Simulation summary

* cubic KCaCoH6 [F-43m, #216]: DFT-r2SCAN average electron effective mass 0.82 m_0
* CsRbLi4BiSb [Pmm2]: AM05 enthalpy of mixing ΔH_mix from the Pmm2 end members CsRbLi4Sb2 and CsRbLi4Bi2 0.339 meV/atom
* Hf2WAl3 [R-3m]: SG4 density of states within about 0.2 eV of the Fermi energy 0.644 states/eV per atom, polycrystalline shear modulus in the Voigt-Reuss-Hill approximation 100.7 GPa, Young's modulus (Voigt–Reuss–Hill average) 247.6 GPa, stiffness matrix element C11 273.5 GPa, stiffness matrix element C12 85.07 GPa, stiffness matrix element C13 91.78 GPa
* tetragonal Rh5InAl4 [P4/mmm, #123]: r2SCAN+SOC density of states within about 0.2 eV of the Fermi energy 0.263 states/eV per atom
* monoclinic InGaSTe [Pm, #6]: DFT-PBEsol (remark: without LO-TO splitting) highest Γ-point phonon frequency 315 cm^-1
* Ti2VC2Si [P-6m2]: DFT-HSE06 mean atomic volume 11.2 Å^3/atom
* hexagonal Zr3Cu2NiGa3 [P-62m, #189]: DFT-r2SCAN density of states within about 0.2 eV of the Fermi energy 0.433 states/eV per atom
* monoclinic Ba2SrMgZn2Se6 [C2/m, #12]: DFT-r2SCAN (remark: without LO-TO splitting) highest Γ-point phonon frequency 239 cm^-1
* tetragonal CaAl4 [I4/mmm, #139]: LAK ΔHf -0.21 eV/atom
* cubic Mg3HgTe4 [P-43m, #215]: AM05 lowest optical phonon frequency at Γ (imaginary shown as negative) 31.39 cm^-1
* trigonal MgCdZn4O6 [P3m1, #156]: PET-OMAD-S (machine-learned potential) (remark: without LO-TO splitting) highest Γ-point phonon frequency 601 cm^-1
* MgTiO3 [C2/m]: rigid-ion Morse (force field) (remark: doubtful: it relaxed to a cell whose proportions differ from the given one's by over 8%) lowest optical phonon frequency at Γ (imaginary shown as negative) 122.1 cm^-1
* trigonal In6P2AsSb3 [P3m1, #156]: PET-OMat-S (machine-learned potential) stiffness matrix element C44 18.98 GPa, Voigt-Reuss-Hill Poisson ratio ν_VRH 0.290, Vickers hardness HV from an empirical formula 3.128 GPa, longitudinal sound velocity vl (polycrystalline) 3.681 km s⁻¹, polycrystalline shear wave velocity 2.002 km s⁻¹, Debye characteristic temperature from elastic data 209.7 K
* rhombohedral AgAlF6 [R-3, #148]: DFT-HSE06 (remark: doubtful: a missing or small moment may come from starting with too little spin, or none) density of states within about 0.2 eV of the Fermi energy 0.898 states/eV per atom
* Ba2AlNbO6 [Fm-3m], +1% uniaxial strain along [111]: DFT-r2SCAN theoretical direct band gap 3.439 eV
* orthorhombic Ru2CoAl3 [Cmmm, #65]: SevenNet-l3i5 (machine-learned potential) polycrystalline shear modulus in the Voigt-Reuss-Hill approximation 76.02 GPa, Young's modulus (Voigt–Reuss–Hill average) 204.9 GPa, Voigt-Reuss-Hill Poisson ratio ν_VRH 0.348, longitudinal sound velocity vl (polycrystalline) 6.695 km s⁻¹, polycrystalline shear wave velocity 3.234 km s⁻¹, Debye characteristic temperature from elastic data 460.0 K
* hexagonal GaTe [P63/mmc], +1.8% shear strain between [11-20] and [1-100]: r2SCAN+D3(BJ) theoretical direct band gap 1.175 eV; vs lab value: GaTe (P63/mmc): smallest direct gap 1.45 eV (film, optical transmission)
* tetragonal AgGaSiSe4 [I-4, #82]: DFT-r2SCAN theoretical direct band gap 2.284 eV
* monoclinic Ba2Ag5SbSe5S [Cm, #8]: DFT-HSE06 average electron effective mass 0.50 m_0
* tetragonal HgZn4Te5 [I-4m2, #119], pressurized to 6 GPa: Stillinger-Weber (force field) (remark: without LO-TO splitting) highest Γ-point phonon frequency 299 cm^-1
* monoclinic W4Mo [C2/m, #12]: DFT-PBEsol density of states within about 0.2 eV of the Fermi energy 0.485 states/eV per atom, polarization-averaged intraband plasma energy 7.757 eV, orientation-averaged ρλ product 7.670 10⁻¹⁶ Ω m²
* WSiGe [P3212]: DFT-HSE06 (remark: doubtful) average electron effective mass 0.40 m_0
* cubic W3Zn [Pm-3n, #223], at the lattice parameters of Nb3Zn: DFT-HSE06 theoretical electronic band gap 0.00 eV
* PdNi2Sn4 [R-3m], at 16 GPa: DFT-r2SCAN density of states within about 0.2 eV of the Fermi energy 0.286 states/eV per atom